## NaBiTi2O6 in R3, neutral Bi vacancy, 40-atom cell
HSE06+D3(BJ) results
calculated largest spacing between adjacent energy levels near the Fermi level: 1.835 eV
calculated energy gap between occupied and unoccupied states: 1.082 eV
net spin magnetic moment per cell: 1 Bohr magnetons
maximum local spin moment: 0.216 Bohr magnetons
measured: undoped Bi0.5Na0.5TiO3 (rhombohedral perovskite, R3c): band gap 3.07 eV (powder, UV-vis absorption)

## LaIrGe3 in I4mm, #107, (100) face, 11.2 Å thin film
PBE+rVV10L results
density of states within about 0.2 eV of the Fermi energy: 0.373 states/eV per atom

## ScGaN2 in R-3m, #166, Cd_Ga center, 1 in every 7 substituted
PBE results
cell length a: 3.176 Å
c-axis length: 15.02 Å
doped-site bond distance d_avg, averaged over the 6 nearest neighbours: 2.332 Å
lattice volume change on a per-atom basis: 2.677 %

## MgSiO3 in C2/m, #12, (100) face, 5.2 Å thin film
PBE results
average nearest-neighbour interatomic distance: 1.780 Å
film thickness (nucleus to nucleus): 3.944 Å
shortest nearest-neighbor distance: 1.639 Å